Simulation summary

When ordered YGa1.5Sc0.5N3 (space group C2) is calculated with DFT (r2SCAN), the computed band-gap energy is 1.91 eV.
We ran DFT (r2SCAN) on a thin (110)-oriented layer of RhNiCuGa (thickness ≈ 8 Å, Au substituted for the outermost Cu) and found that its computed band-gap energy is 0.00 eV.
We ran HSE06@PBE on chalcopyrite AgGaS2 (space group I-42d) and found that its computed band-gap energy is 2.21 eV. In experiments on it, the band gap is 2.76 eV (298 K).
When a (100) slab of ordered InGaS2.5Se0.5 (space group C2) (4.6 Å slab) is calculated with hybrid DFT (HSE06), the computed band-gap energy is 1.62 eV.
We ran mTASK on Hf4Ru5Sn (space group P4/mmm) and found that its computed band-gap energy is 0.00 eV.
We ran hybrid DFT (HSE06) on a (11-20) slab of MgCu2Se2 (space group R-3m) (11.7 Å slab) and found that its computed band-gap energy is 1.58 eV.
We ran HSEsol on the (001) surface of SrLaAu3 (space group Cmcm) (6.9 Å film) and found that its computed band-gap energy is 0.00 eV.
We ran hybrid DFT (HSE06) on Cd2HgS2Se (space group Imm2) and found that its computed band-gap energy is 1.15 eV.
We ran DFT (LDA) on the (001) surface of wolframite-type GaTaO4 (space group P2/c) (12.4 Å film) and found that its computed band-gap energy is 2.83 eV. In the lab, bulk GaTaO4 (P2/c) shows a band gap of 4.61 eV (powder, diffuse reflectance).
When a (100) slab of Li4OBr2 (space group I4/mmm) (7.8 Å slab) is calculated with hybrid DFT (HSE06), the computed band-gap energy is 5.29 eV.
When ordered Cs0.5Rb1.5PtBi2 (space group Amm2) is calculated with PBE0, the computed band-gap energy is 1.48 eV.
We ran WC on Y4Co2NiGa (space group Pmm2) and found that its computed band-gap energy is 0.00 eV.
When a (100) slab of Mg2AgAlSe4 (space group I-42m) (8.9 Å slab) is calculated with hybrid DFT (HSE06), the computed band-gap energy is 2.09 eV.
We ran hybrid DFT (HSE06) on the (11-20) surface of Y3AsS2 (space group P-3m1) (9.8 Å film) and found that its computed band-gap energy is 0.00 eV.
We ran GW (G0W0 from PBE) on K2NaP (space group P6_3mc) and found that its computed band-gap energy is 0.65 eV.
When the (100) surface of CoPtNi2 (space group I-4m2) (3.6 Å film) is calculated with DFT (r2SCAN), the computed band-gap energy is 0.00 eV.
When a (110) slab of ordered Rb0.5K0.5Cl (space group Fm-3m) (5.4 Å slab) is calculated with DFT-PBEsol, the computed band-gap energy is 4.29 eV.
We ran HSE03 on a (100) slab of La4In2O (space group I4/mmm) (4.9 Å slab) and found that its computed band-gap energy is 0.00 eV.
We ran DFT-PBEsol on La5Ag4Sn (space group P4/mmm) and found that its computed band-gap energy is 0.00 eV.
We ran r²SCAN+rVV10 on a (0001) slab of Bi3Se3O (space group P6_3/m) (15.1 Å slab) and found that its computed band-gap energy is 0.00 eV.
When a (100) slab of ordered GaP0.4As0.4Sb0.2 (space group C2) (8.9 Å slab) is calculated with hybrid DFT (HSE06), the computed band-gap energy is 1.25 eV.
We ran hybrid DFT (HSE06) on a (010) slab of Ca3Pd4Sn2 (space group C2/m) (6.8 Å slab) and found that its computed band-gap energy is 0.00 eV.
When a 2D sheet of MoVSe4 (space group Pm) (number of layers: 1) is calculated with TM, the computed band-gap energy is 0.00 eV.
When Sc6Zn5Si (space group Cmmm) is calculated with HISS, the computed band-gap energy is 0.00 eV.
When a thin (0001)-oriented layer of AsTe2 (thickness ≈ 11 Å, S substituted for the outermost Te) is calculated with hybrid DFT (HSE06), the computed band-gap energy is 0.00 eV.
When ordered Cd0.4Zn0.6S0.8Se0.2 (space group I-4m2) is calculated with DFT-PBEsol, the computed band-gap energy is 1.28 eV.
When Sr3SeTeS (space group C2/m) is calculated with hybrid DFT (HSE06), the computed band-gap energy is 2.74 eV.
We ran hybrid DFT (HSE06) on a (100) slab of B5As3Sb2 (space group C2) (11.7 Å slab) and found that its computed band-gap energy is 0.72 eV.
When a (001) slab of orthorhombic CV2 (5.0 Å slab) is calculated with DFT (r2SCAN), the computed band-gap energy is 0.00 eV. In experiments on bulk VC0.5 (alloy, orthorhombic, Pbcn), the band gap is 0 eV (a metal, no gap).
When Sc2ZrPd3 (space group P4/mmm) is calculated with r²SCAN-L, the computed band-gap energy is 0.00 eV.
We ran HSEsol on a (100) slab of Sc6CN2 (space group C2/m) (20.6 Å slab) and found that its computed band-gap energy is 0.00 eV.
When the (110) surface of Ru3Ir2NiAl2 (space group P4/mmm) (9.6 Å film) is calculated with optB88-vdW, the computed band-gap energy is 0.00 eV.